Q: What does CHGNet 0.3.0 (machine-learned potential) give for rock-salt ZnS [Fm-3m]?
A: The longitudinal acoustic velocity (polycrystalline average) is 5.141 km s⁻¹, the transverse wave speed cT in a polycrystalline solid is 2.501 km s⁻¹ and the Debye temperature from elastic constants is 327.1 K.
Measurements on ZnS (F-43m) find a transverse speed of sound of 2.776 km/s (295 K, Voigt-Reuss-Hill average of measured elastic constants). Measurements on ZnS (phase not stated) find a longitudinal speed of sound of 5.47 km/s and a Debye temperature of 306 K (298 K, from elastic constants, from room-temperature elastic constants).

Task: estimate the r²SCAN+D3(BJ)-ATM result for cubic SiSn [Fm-3m, #225].
Answer: longitudinal acoustic velocity (polycrystalline average) 4.526 km s⁻¹, transverse wave speed cT in a polycrystalline solid 2.258 km s⁻¹ and Debye temperature from elastic constants 269.8 K